CuZnZr4 (#124) | r²SCAN | nearest neighbours (Cu–Cu): 2.46 Å | nearest neighbours (Zn–Zn): 2.46 Å | nearest neighbours (Zr–Cu): 2.86 Å
MgNiAs2O7 (P21/c) | r2SCAN+U | hole mass (along b): 11 m_e | hole mass (at 13° from a): 13 m_e
FeLaNSi (#129) | r²SCAN | mean interband ε2 from 800 to 2500 nm: 12
Cs2KCmCl6 (#225) | r2SCAN+rVV10 | net moment: 7 μB per formula unit | magnetisation: 0.23 T
La3NbO7 (Cmcm) | r²SCAN | shear modulus: 70.2 GPa | Young's modulus: 178 GPa | Poisson ratio: 0.27 | density: 6.27 g/cm³ | hydrostatic bulk modulus: 124 GPa | universal anisotropy index: 0.32; vs experiment: Poisson's ratio = 0.267 (polycrystal, 97.3% dense, ultrasonic pulse-echo)
Ba2Sr2Bi2Se (I4/mmm) | r2SCAN shifted to the HSE06 gap+SOC | computed onset above band gap: 0.11 eV | onset of direct absorption at 10 per μm: 1.32 eV | direct absorption at 589 nm: 28 per μm | efficiency of an ideal solar cell 0.5 μm thick by direct absorption: 14.5 %
F8MoPb2Rb (#10) | r2SCAN+U | energy above hull: 46 meV/atom | density: 6.14 g/cm³ | formation energy with spin-orbit coupling: -2.634 eV/atom
Ti6NbNi5 (Cmmm) | r²SCAN | field gradient Vzz (Nb): 1.45 ×10²¹ V/m² | field gradient's asymmetry (Nb): 0.52 | quadrupole coupling size (Nb): 11.3 MHz | highest NQR line (Nb): 1.83 MHz
Ca2GaGe3Ir4 (#115) | r²SCAN | permittivity at 633 nm (ε1): -1.8 | permittivity at 633 nm (ε2): 18
AgMnO4Pd (#74) | r2SCAN+U | hole mass (along c): 1.6 m_e | hole mass (along a): 1.9 m_e | hole mass (along b): 2.3 m_e
F2MgSSr (#99) | r²SCAN | hole mass (in the ab plane): 0.84 m_e
BrFr2I (#166) | r2SCAN shifted to the HSE06 gap+SOC | refractive index at 589 nm (across c): 1.73 | refractive index at 589 nm (along c): 1.74